| formula | space group | functional | cell volume per atom [A^3/atom] | observed |
|---|---|---|---|---|
| Li4Re3O8 | R-3m | r2SCAN | 10 | - |
| C8H14Cl2Cu2N4S2 | P21/c | r2SCAN+rVV10 | 11 | volume = 11.77 Å³/atom (296 K, diffraction) |
| Na2CaNpSe4 | P2/m | r2SCAN+rVV10 | 26 | - |
| Pd5InSb | P4/mmm | r2SCAN | 17 | - |
| CaCu2Si | Cmcm | r2SCAN | 18 | - |
| Hf2NiZnN | P4/nmm | r2SCAN | 14 | - |
| PaZrBr5 | P21/m | r2SCAN+rVV10 | 28 | - |
| FeCo7Ni4 | P-1 | r2SCAN | 11 | - |
| Fe4Ni15Ge | P4/mmm | r2SCAN | 11 | - |
| TlCr(SeO4)2 | P-3 | r2SCAN | 15 | - |
| K3Sr2NpO6 | C2/m | r2SCAN+U | 18 | - |
| Sc4IrPt2 | R-3m | r2SCAN | 19 | - |